Computed values

* β-MgPd3: r²SCAN formation energy per atom -0.47 eV/atom
* BaSrZr2Se6 (space group P-6m2): SevenNet-0 (machine-learned potential) average volume per atom 28.6 A^3/atom
* Zr3Ag (space group No. 221): r²SCAN average volume per atom 21.3 A^3/atom [measured: Zr3Ag (P4/mmm): volume = 20.78 Å³/atom (diffraction)]
* Zr2SiN4 (space group No. 6): GGA-PBEsol formation energy per atom -1.24 eV/atom
* β-cobalt: GGA-PBEsol density of electronic states g(E) within roughly 0.2 eV on either side of the Fermi level 1.142 states/eV per atom, mean magnitude of the group velocity on the Fermi surface 3.742 10⁵ m/s, DOS spin polarization near EF -73.82 %, GH 113.8 GPa, Hill-averaged Young's modulus 294.3 GPa, elastic tensor component C11 326.2 GPa [measured: Young's modulus = 199.7 GPa (β (fcc), 298 K), C11 = 225 GPa (298 K); Co (ε, hexagonal, P63/mmc): shear modulus = 76 GPa]
* tetragonal PbTiO3 (space group P4mm), -1.5% uniaxial strain along [001]: GGA-PBEsol average ε∞ 6.292, static refractive index n(0) averaged over directions 2.508, double refraction (ne − no) -0.070 [measured: unstrained PbTiO3 (P4mm): electronic permittivity = 6.25; unstrained PbTiO3 (tetragonal, P4mm): refractive index = 2.75 (at 589 nm)]
* ordered In0.5Ga0.5P (space group No. 156), (0001)-plane biaxial strain: +0.8%: HSE06@PBE computed smallest valence-to-conduction band gap at the same k-point 1.318 eV [measured: unstrained In0.5Ga0.5P (alloy, F-43m): band gap = 1.85 eV (direct)]
* Cd3Zn3SSe5 (space group No. 156): GGA-PBEsol electron band mass 0.08 m0